Calculations on Li5Ni (P-62m) with LDA yield a volume of 14.3 Å³/atom.
With PET-OMAD-S (machine-learned potential), we obtain for AlB2N2P (I-4m2, no. 119) ([001] axis strained uniaxially by -1.5%) a volume of 9.3 Å³/atom.
With r2SCAN, we obtain for ordered Cd0.625Hg0.375S (P3m1, no. 156) (-3% (0001) biaxial strain) a volume of 24.8 Å³/atom.
With r2SCAN, we obtain for GaSiO3 (P-31m) a volume of 11.4 Å³/atom.
With BEEF-vdW, we obtain for NiZrSi (Imma, no. 74) a volume of 14.6 Å³/atom.
Calculations on HgSrF4 (P4/mmm, no. 123) with LDA yield a volume of 14.3 Å³/atom.
Calculations on In3AlSbP3 (Pmm2) with PBEsol yield a volume of 26.1 Å³/atom.
With PET-OMAD-S (machine-learned potential), we obtain for ordered Hg0.4Zn0.6S0.8Se0.2 (R3m, no. 160) a volume of 22.2 Å³/atom.
With OFR2, we obtain for Pd2Ta5 (I4/mmm, no. 139) (+0.8% (001) biaxial strain) a volume of 17.0 Å³/atom.
In experiments on CdIn2O4 (Fd-3m), the volume is 13.75 Å³/atom (diffraction). Calculations on spinel CdIn2O4 (Fd-3m) with LDA yield a volume of 13.7 Å³/atom.
With CAM-B3LYP, we obtain for ordered Cd0.6Hg0.4Se0.2Te0.8 (I-4m2, no. 119) a volume of 34.2 Å³/atom.
With PBEsol, we obtain for HfNb5Pd2 (Immm) a volume of 17.1 Å³/atom.
Experiment gives ZnAl2Se4 (I-4) a volume of 23.58 Å³/atom (diffraction). Calculations on ZnAl2Se4 (P-42m) with r²SCAN+rVV10 yield a volume of 23.6 Å³/atom.
Calculations on Pt2AlSi2 (C2/m, no. 12) with r²SCAN+SOC yield a volume of 16.0 Å³/atom.
With MACE-MPA-0 (machine-learned potential), we obtain for Al4NbTi3 (C2, no. 5) a volume of 16.4 Å³/atom.
With rVV10, we obtain for TeBr3 (Cm, no. 8) a volume of 33.9 Å³/atom.